First-principles data

Experimentally, LaBO3 (Pnma) has a volume of 12.52 Å³/atom (diffraction). Within r2SCAN+rVV10, orthorhombic lanthanum borate (space group #62) is found to have a volume of 12.2 Å3/atom. Within DFT-r2SCAN, tetragonal ScZr2V3N3 (space group #129) is found to have a calculated band gap of 0.00 eV. Within DFT-HSE06, tetragonal Ge(CN2)2 (space group #118) is found to have a calculated band gap of 5.26 eV. Experiment gives PbSe (Fm-3m) a band gap of 0.27 eV (cubic, 300 K). Within G0W0 from r2SCAN, rock-salt PbSe (space group Fm-3m) is found to have a calculated electronic energy gap Eg in the G0W0 approximation of 0.84 eV. tetragonal Mn7Ni8Al5 (space group #123) was studied in DFT-r2SCAN, where its volume equals 12.5 Å3/atom. Within DFT-r2SCAN, tetragonal Lu3Hf2N5 (space group #139) is found to have an incompressibility of 225 GPa. triclinic LiMg2ZnInO5 (space group #1) was studied in DFT-HSE06, where its calculated lowest direct bandgap equals 3.56 eV. Within revTPSS, interstitial H in Sc4ZrN4 (space group C2/m) (remark: in a cell of 18 atoms) is found to have an E_bind (single H interstitial) of 0.93 eV and a V(host + one H atom) − V(host) of -0.5 Å³. Within the study of doping limits (r2SCAN, against HSE06's band edges), orthorhombic MgSi2B12 (space group #62) is found to have an EF − EV at the p-type doping limit of 0.07 eV, a CBM energy minus n-type Fermi-level pinning energy of 0.56 eV and a min(n-type doping limit below CBM, p-type doping limit above VBM) of 0.07 eV. Interstitial H in CoNiBe2 (space group Fm-3m) was studied in DFT-r2SCAN (remark: in a cell of 16 atoms), where its E_bind (single H interstitial) equals -0.45 eV and its V(host + one H atom) − V(host) equals 2.4 Å³. The (010) surface of BaBiO2Cl (space group Cmcm) was studied in DFT-r2SCAN, where its ionisation energy equals 6.04 eV. Within DFT-HSE06, orthorhombic ZnAlPS (space group #29) is found to have a calculated band gap of 3.41 eV. Experiment gives ZnSO4 (Pnma) a volume of 11.48 Å³/atom (diffraction). Within HSEsol, alpha-zinc sulphate is found to have a volume of 11.2 Å3/atom. rhombohedral bismuth(III) sulfide (space group #166) was studied in HSE06 with spin-orbit coupling, where its difference between the direct and fundamental band gaps (HSE06+SOC) equals 0.00 eV and its Eg(HSE06) − Eg(HSE06+SOC) equals 0.67 eV. Within DFT-r2SCAN, NaSr6O6(O2) (space group Cm) (remark: with most of the surface rearranged) is found to have a largest {hkl} Wulff area fraction of 51 % and a crystal elongation from the Wulff construction of 1. As measured, AlF3 (R-3c) has a band gap of 11.0 eV (approximate value). eta-aluminium fluoride was studied in DFT-HSE06, where its calculated band gap equals 10.38 eV.